Computed values

| Crystal | Space group | System | Method | Result | experiment |
|---|---|---|---|---|---|
| trigonal Sn<sub>4</sub>S<sub>7</sub>Se | #156 | - | r²SCAN+D3(BJ) | lattice parameter a 3.680 Å; unit-cell edge length c 23.92 Å | - |
| 1T-SnSe<sub>2</sub> | #164 | - | HSE06@PBE | calculated VBM–CBM gap 0.90 eV | band gap 0.97 eV (CdI2 type, single crystal, 300 K, indirect, forbidden transitions, optical absorption edge) |
| monoclinic SrLiB<sub>3</sub>S<sub>6</sub> | #9 | - | PBE+D3 | harmonic mean of the directional hole effective masses 1.841 m_e | - |
| CoPd | R-3m | (11-20) surface, 6.7 Å film | DFT (LDA) | calculated VBM–CBM gap 0.00 eV | bulk Pd0.5Co0.5 (alloy): band gap 0 eV (metallic, no gap) |
| monoclinic Zr<sub>2</sub>GeSiO<sub>8</sub> | #6 | - | DFT-PBE | formation enthalpy -2.65 eV per atom | - |
| tetragonal Al<sub>2</sub>ZnS<sub>4</sub> | #82 | Ge substitutional on Al (Ge<sub>Al</sub>) (site 1 of 2), with 10% germanium | r²SCAN+D3(BJ) | calculated widest DOS gap near the Fermi level E<sub>F</sub> 1.893 eV; calculated energy separation between the highest filled and lowest empty states 0.455 eV | undoped Al2ZnS4 (Fd-3m): band gap 3.5 eV (single crystal, 300 K, optical absorption edge) |
| rhombohedral GaInS<sub>2</sub> | #160 | atomically thin sheet, number of layers: 4 | PET-OMAD-S+D3(BJ) (machine-learned potential) | cleaving energy 0.45 J m⁻² | - |
| ZrNi4As2 | P42/mnm | - | DFT-PBEsol | formation enthalpy -0.61 eV per atom | - |